Computed values

Q: What does r2SCAN, Reuss's bound at 300 K give for orthorhombic calcium zirconate?
A: The bulk modulus K is 157 GPa.
As measured, CaZrO3 (Pnma) has a bulk modulus of 154 GPa.

Q: What does revPBE+D3 give for CeOs$_4$P$_{12}$ (space group No. 204)?
A: The bulk modulus K is 200 GPa.
Experiment gives it a bulk modulus of 150 GPa (filled skutterudite, LaFe4P12 type, x-ray diffraction).

Q: What does vdW-DF-cx give for ceria (CeO2) (space group Fm-3m)?
A: The bulk modulus K is 187 GPa.
Measurements on CeO2 (Fm-3m) find a bulk modulus of 230 GPa (cerianite, powder, isothermal, K' assumed 4, diamond anvil cell XRD).

Task: estimate the r2SCAN, under hydrostatic pressure result for orthorhombic lanthanum gallate (space group No. 62).
Answer: bulk modulus K 178 GPa
Experiment gives LaGaO3 (Pnma) a bulk modulus of 172 GPa (isothermal equation of state from diffraction to 2.2 GPa).

Q: What does HSEsol give for cubic diamond (carbon)?
A: The bulk modulus K is 480 GPa.
When it is measured, the bulk modulus is 420 GPa (diamond, single crystal).

Q: What does MS2 give for terbium tetraboride (space group No. 127)?
A: The bulk modulus K is 191 GPa.
In experiments on it, the bulk modulus is 176.1 GPa (powder, 295 K, diamond-cell XRD to 10 GPa).

Task: estimate the RPBE, Reuss's bound, as under hydrostatic pressure result for dolomite CaMg(CO3)2 (space group R-3).
Answer: bulk modulus K 74 GPa
Experiment gives it a bulk modulus of 94 GPa (dolomite).

Q: What does r2SCAN+U give for CaTi2O4-type magnesium chromite?
A: The bulk modulus K is 202 GPa.
As measured, it has a bulk modulus of 185.4 GPa (with its pressure derivative fixed at 4, by x-ray diffraction under pressure).

Task: estimate the r2SCAN+D3 result for cubic spinel germanium nitride.
Answer: bulk modulus K 253 GPa
Measurements on it find a bulk modulus of 295 GPa (γ, spinel, equation of state).

Task: estimate the PBE0 result for CsCl-type TlBr (space group Pm-3m).
Answer: bulk modulus K 21 GPa
As measured, it has a bulk modulus of 22.47 GPa (CsCl type, single crystal, 293 K, adiabatic, ultrasonic pulse).

Task: estimate the PET-OMat, Reuss's bound at 300 K, on a structure that the potential relaxed and DFT didn't result for cubic titanium carbide.
Answer: bulk modulus K 234 GPa
Experiment gives it a bulk modulus of 242 GPa (NaCl structure, from elastic constants).

Q: What does PBE0 give for matlockite-type BaClF (space group P4/nmm)?
A: The bulk modulus K is 43 GPa.
Measurements on it find a bulk modulus of 45 GPa (powder, high-pressure X-ray diffraction).

Q: What does r2SCAN+D3 give for MAX-phase Ti$_2$AlN?
A: The bulk modulus K is 174 GPa.
Experimentally, it has a bulk modulus of 169 GPa (powder, synchrotron X-ray diffraction in a diamond anvil cell to about 50 GPa).

Task: estimate the optB86b-vdW result for iridium triarsenide (space group No. 204).
Answer: bulk modulus K 135 GPa
When it is measured, the bulk modulus is 150 GPa (skutterudite).

Task: estimate the r2SCANh result for chalcopyrite-type zinc silicon phosphide.
Answer: bulk modulus K 95 GPa
When it is measured, the bulk modulus is 97.5 GPa (powder).

Q: What does B3LYP give for wurtzite AlN (space group P63mc)?
A: The bulk modulus K is 204 GPa.
As measured, AlN (P63mc) has a bulk modulus of 202 GPa (wurtzite).

Task: estimate the BEEF-vdW result for rock-salt europium selenide.
Answer: bulk modulus K 38 GPa
When it is measured, the bulk modulus is 52 GPa (298 K).

Task: estimate the rVV10 result for scheelite lithium lutetium fluoride.
Answer: bulk modulus K 89 GPa
When LiLuF4 (I41/a) is measured, the bulk modulus is 85 GPa (tetragonal I4_1/a, Birch-Murnaghan fit to experimental P-V data).

Q: What does SCAN give for rock-salt calcium selenide (space group No. 225)?
A: The bulk modulus K is 53 GPa.
Experimentally, it has a bulk modulus of 49 GPa (NaCl type, mean cation polyhedral modulus, equals crystal's by symmetry).

Task: estimate the r2SCAN, Reuss's bound at 300 K result for RhAs3 (space group Im-3).
Answer: bulk modulus K 124 GPa
In experiments on it, the bulk modulus is 130 GPa (skutterudite).

Q: What does HSEsol give for filled skutterudite PrRu₄P₁₂?
A: The bulk modulus K is 196 GPa.
Measurements on PrRu4P12 (Im-3) find a bulk modulus of 207 GPa (give or take 12, at room temperature, by x-ray diffraction under pressure, on a powder).

Task: estimate the revPBE+D3 result for LaPdBi (space group No. 216).
Answer: bulk modulus K 80 GPa

Q: What does r2SCAN0 give for sodium chloride?
A: The bulk modulus K is 28 GPa.
Measurements on NaCl (Fm-3m) find a bulk modulus of 25.1 GPa.

Task: estimate the r2SCAN+D3 result for LuNi2B2C (space group I4/mmm).
Answer: bulk modulus K 209 GPa

Q: What does rVV10 give for PdCrO$_2$ delafossite?
A: The bulk modulus K is 169 GPa.

Task: estimate the SCAN result for LiN3 (space group C2/m).
Answer: bulk modulus K 41 GPa
Measurements on it find a bulk modulus of 19.1 GPa (equation of state).

Q: What does r2SCAN+D4 give for C15 ZrCr2 (space group Fd-3m)?
A: The bulk modulus K is 73 GPa.
Experiment gives it a bulk modulus of 162 GPa (C15).

Task: estimate the GGA-PBEsol result for perovskite KMgF3 (space group Pm-3m).
Answer: bulk modulus K 72 GPa
In the lab, it shows a bulk modulus of 75.1 GPa (adiabatic).

Task: estimate the r2SCAN+D3 result for mullite-type Bi$_2$Ga$_4$O$_9$.
Answer: bulk modulus K 107 GPa
Experiment gives it a bulk modulus of 102 GPa (synchrotron powder XRD in diamond anvil cell).

Task: estimate the rVV10, Reuss's bound, as under hydrostatic pressure result for aragonite-type strontium carbonate.
Answer: bulk modulus K 62 GPa
In experiments on it, the bulk modulus is 64 GPa (Brillouin scattering).

Task: estimate the PBE0 result for CoFe2O4 (space group Imma).
Answer: bulk modulus K 196 GPa
When CoFe2O4 (inverse spinel, Fd-3m) is measured, the bulk modulus is 179.4 GPa (298 K, reciprocal of measured compressibility).

Q: What does r2SCAN0 give for perovskite potassium zinc fluoride (space group No. 221)?
A: The bulk modulus K is 88 GPa.
As measured, it has a bulk modulus of 80 GPa (adiabatic).